Calculated properties

Cd2SnZnO4 in Pm
functional: r2SCAN+D3(BJ)
remark: doubtful: the gap is so narrow that the bands may be inverted
hole conductivity effective mass (directional harmonic mean): 0.465 m_e

ordered SnS1.75Te0.25 in R3m
functional: SevenNet-l3i5 (machine-learned potential)
C44: 15.32 GPa
isotropic Poisson ratio (VRH): 0.289
longitudinal wave speed cL in a polycrystal: 3.474 km s⁻¹
S-wave velocity of the polycrystalline material: 1.893 km s⁻¹
Debye temperature derived from elastic moduli: 212.9 K

lead scandium tantalum oxide in Amm2
functional: DFT (PBEsol)
cell volume per atom: 13.6 Å3/atom

scandium orthotantalate in P-4m2
functional: DFT (PBE)
remark: doubtful
electron effective mass: 0.64 m_e

manganese diboride in P6/mmm, -2.4% biaxial strain in the (11-20) plane
functional: MACE-MPA-0 (machine-learned potential)
remark: not the ground state
cell volume per atom: 6.9 Å3/atom
measured: unstrained MnB2 (P6/mmm): volume 7.92 Å³/atom (diffraction)

In5AlN6 in P3m1, -1.5% biaxial strain in the (0001) plane
functional: GFN1-xTB (tight binding)
E_strained − E_unstrained: 3.195 meV atom⁻¹
mean biaxial stress (tension positive): -2.111 GPa

Cs4CaPb3Br12 in Im-3m
functional: DFT-LDA
computed bandgap energy: 2.26 eV

zinc blende beryllium selenide
functional: GFN1-xTB (tight binding)
modulus of rigidity (Hill average): 69.38 GPa
E_VRH: 164.7 GPa
C11: 153.0 GPa
C12: 55.19 GPa
C44: 87.70 GPa
isotropic Poisson ratio (VRH): 0.187

CdCu3O4 in Pm
functional: MACE-MPA-0 (machine-learned potential)
min. optical phonon freq. at Γ (imag. as negative): 51.41 1/cm

MgGeSn2O6 in R3
functional: HSE06 hybrid DFT
computed bandgap energy: 2.96 eV

Fe2Co2N in P4/mmm, -2.4% biaxial strain in the (001) plane
functional: DFT (PBE)
density of states N(E) averaged over approximately EF ± 0.2 eV: 0.957 states/eV per atom
spin polarisation near the Fermi level: -36.04 %
largest atomic spin magnetic moment: 2.212 μB
mean biaxial stress (tension positive): -10.70 GPa

TiHfCN in P4/mmm
functional: DFT (PBE)
heat of formation: -1.37 eV per atom

Li2PbO2 in P212121
functional: MACE-MPA-0 (machine-learned potential)
heat of formation: -1.58 eV per atom

ordered Hf0.25Zr0.5Ti0.25Si in Pm, +1% uniaxial strain along [001]
functional: DFT (PBE)
density of states N(E) averaged over approximately EF ± 0.4 eV: 0.356 states/eV per atom
E_strained − E_unstrained: 1.385 meV atom⁻¹
σ_uniaxial (tensile > 0): 2.580 GPa

Ge4S5Se3 in Cm
functional: SevenNet-0 (machine-learned potential)
incompressibility: 37 GPa

Pt4GeSi3 in Pm
functional: SCAN
density of states N(E) averaged over approximately EF ± 0.2 eV: 0.220 states/eV per atom

GeSi6C7 in R3m
functional: DFT (PBEsol)
electron effective mass: 0.41 m_e

rock salt zirconium(III) nitride
functional: PW91
density of states N(E) averaged over approximately EF ± 0.2 eV: 0.337 states/eV per atom
average band velocity magnitude at EF: 10.09 10⁵ m/s

KScSn2O6 in Pmm2
functional: r2SCAN meta-GGA
heat of formation: -2.22 eV per atom

BN, sheet
functional: DFT (PBE)
length of lattice vector a: 2.511 angstrom
average nearest-neighbor distance: 1.450 angstrom
out-of-plane distance between the outermost atoms: 0.000 angstrom
shortest bond length from N to its first coordination sphere: 1.450 angstrom
longest N–X distance (X = first-shell neighbor): 1.450 angstrom

WSnO4 in P4/mmm
functional: DFT-LDA
density of states N(E) averaged over approximately EF ± 0.2 eV: 0.634 states/eV per atom

ordered Ge1.5Si1.5N4 in R-3m, +1.5% biaxial strain in the (0001) plane
functional: DFT (PBE)
hole conductivity effective mass (directional harmonic mean): 0.846 m_e
E_strained − E_unstrained: 7.688 meV atom⁻¹
mean biaxial stress (tension positive): 9.218 GPa

YSc6InN8 in C2/m
functional: PET-OMAD-S (machine-learned potential)
heat of formation: -1.74 eV per atom

gallium monotelluride in R3m
functional: MS2
remark: doubtful: the gap is so narrow that the bands may be inverted
electron effective mass: 0.23 m_e

Gd2Au2Cd in P4/mbm
functional: PBE+U
cell volume per atom: 24.6 Å3/atom

ordered In0.5Ga0.5AlO3 in R3, -2.4% biaxial strain in the (0001) plane
functional: DFT-LDA
E_strained − E_unstrained: 18.77 meV atom⁻¹
mean biaxial stress (tension positive): -13.31 GPa

anti-Ruddlesden–Popper Ca4Bi2O
functional: r2SCAN meta-GGA
cell volume per atom: 26.6 Å3/atom

face-centered cubic copper
functional: GFN1-xTB (tight binding)
modulus of rigidity (Hill average): 19.25 GPa
E_VRH: 53.04 GPa
C11: 87.77 GPa
C12: 64.19 GPa
C44: 26.74 GPa
measured: shear modulus 45.5 GPa (polycrystal, 291 K, worked, oscillation method), Young's modulus 117 GPa (bulk material), C11 168.4 GPa (single crystal, 300 K), C12 121 GPa (fcc, single crystal, 298 K), C44 75.4 GPa (single crystal, 298 K, adiabatic)

cesium strontium bromide in Cm, on the lattice of CsSrI3
functional: DFT (PBEsol)
remark: doubtful: the cells may differ in a second way, such as a distortion that only some of them made, so their differences needn't come from the stated change
hole conductivity effective mass (directional harmonic mean): 2.569 m_e

indium(II) telluride in Pnnm
functional: DFT-LDA
computed bandgap energy: 0.00 eV
measured: InTe (I4/mcm): band gap 0.22 eV (polycrystal, optical absorption)

ZrSn3S8 in R-3m, +1.5% biaxial strain in the (0001) plane, other dimensions held
functional: PET-OMat-S+D3(BJ) (machine-learned potential)
E_strained − E_unstrained: 3.463 meV atom⁻¹
mean biaxial stress (tension positive): 1.556 GPa

ordered Mg0.5Zn0.5Se0.5Te0.5 in Pmm2, +0.5% biaxial strain in the (001) plane
functional: HSE06 hybrid DFT
computed Eg^dir: 2.234 eV